First-principles data

r2SCAN+rVV10 run on Cu2HgO4 (P-1, no. 2) finished: volume = 12.7 Å^3/atom
r2SCANh run on Ga24Ge5O45(CO3) (P1), no spin finished: volume = 10.7 Å^3/atom
r2SCAN+rVV10 run on K2O2Zn (Ibam, no. 72) finished: volume = 16.4 Å^3/atom
r2SCAN+rVV10 run on ClSeTi (P2_1/m, no. 11) finished: volume = 21.9 Å^3/atom
r2SCAN meta-GGA run on K3Zn2HF6 (I4/mmm) finished: volume = 14.2 Å^3/atom
r2SCAN+rVV10 run on GeLuRh (Pnma, no. 62) finished: volume = 17.6 Å^3/atom; vs experiment: volume = 17.73 Å³/atom (diffraction)
r2SCANh run on Ca8In15O32Y (R-3m, no. 166) finished: volume = 14.2 Å^3/atom
r2SCANh run on O32PdSn4Sr23 (P2/m, no. 10), no spin finished: volume = 17.1 Å^3/atom
r2SCAN+rVV10 run on V3WO4(AsO4)4 (P2) finished: volume = 11.5 Å^3/atom
r2SCAN meta-GGA run on Nb3BeC (Cmcm) finished: volume = 13.8 Å^3/atom
HSE06 hybrid DFT run on Ca3CdCu12O48Sn16 (Fm-3, no. 202) finished: volume = 11.2 Å^3/atom
HSE06 hybrid DFT run on O32S8SnTe7 (P1, no. 1) finished: volume = 15.3 Å^3/atom
r2SCAN meta-GGA run on C2Fe17Y2 (C2/m, no. 12) finished: volume = 12.8 Å^3/atom
r2SCAN+rVV10 run on HNb2 (C222, no. 21) finished: volume = 13.0 Å^3/atom
r2SCAN meta-GGA run on spinel tricobalt tetraselenide (Fd-3m, no. 227) finished: volume = 17.8 Å^3/atom; vs experiment: Co3Se4 (C2/m): volume = 16.40 Å³/atom (diffraction)
r2SCAN meta-GGA run on Ag2VO2(PO4) (C2/m) finished: volume = 12.2 Å^3/atom; vs experiment: volume = 12.33 Å³/atom (diffraction)